Simulation summary

At the r²SCAN level, Cd2Si2SbAs3 (C2) shows a bulk modulus K of 63 GPa.

At the r2SCAN+U level, MnTiV4O14 (#2) shows a bulk modulus K of 31 GPa.

At the r2SCAN+rVV10 level, Pd2CuAg (P4/mmm) shows a bulk modulus K of 164 GPa.

When MgFe2O4 (spinel, Fd-3m) is measured, the bulk modulus is 170.5 GPa (300 K, powder XRD equation of state). According to r²SCAN, inverse spinel magnesium ferrite (#74) has a bulk modulus K of 183 GPa.

According to r²SCAN, CsTi2Ir8Sb2 (#123) has a bulk modulus K of 94 GPa.

According to r2SCAN+U, NaNi2Al2SbSi2O12 (#2) has a bulk modulus K of 62 GPa.

Measurements on As4S3 (Pnma) find a bulk modulus of 17 GPa (dimorphite, static compression). According to r2SCAN+rVV10, dimorphite (tetraarsenic trisulfide) (#62) has a bulk modulus K of 11 GPa.

At the r²SCAN level, Zr8Ge2C7 (#164) shows a bulk modulus K of 197 GPa.

At the r²SCAN level, PdAlF7 (#20) shows a bulk modulus K of 43 GPa.

At the r²SCAN level, Pt2Si3 (#115) shows a bulk modulus K of 133 GPa.

According to r²SCAN, Pd3Se8 (#1) has a bulk modulus K of 22 GPa.

According to r2SCAN+rVV10, Ba2PdGe2Si (#25) has a bulk modulus K of 59 GPa.